DFT results

AlNa$_{3}$P$_{2}$ [Ibam]
functional: phonons at Γ and the response to a field (r²SCAN)
zero-frequency dielectric constant ε(0) given to AMSET: 14.9
effective polar optical phonon energy ħω_po: 27 meV

Pt$_{11}$Zr$_{9}$ [I4/m]
functional: r2SCAN
cell volume per atom: 18.5 Å³ per atom
experimental value: volume 18.26 Å³/atom (diffraction)

TiWAu [P4/nmm]
functional: r2SCAN
cell volume per atom: 16.3 Å³ per atom

BaGeO$_{3}$ [I4$_{1}$/a]
functional: HSE06
heat of formation: -2.18 eV per atom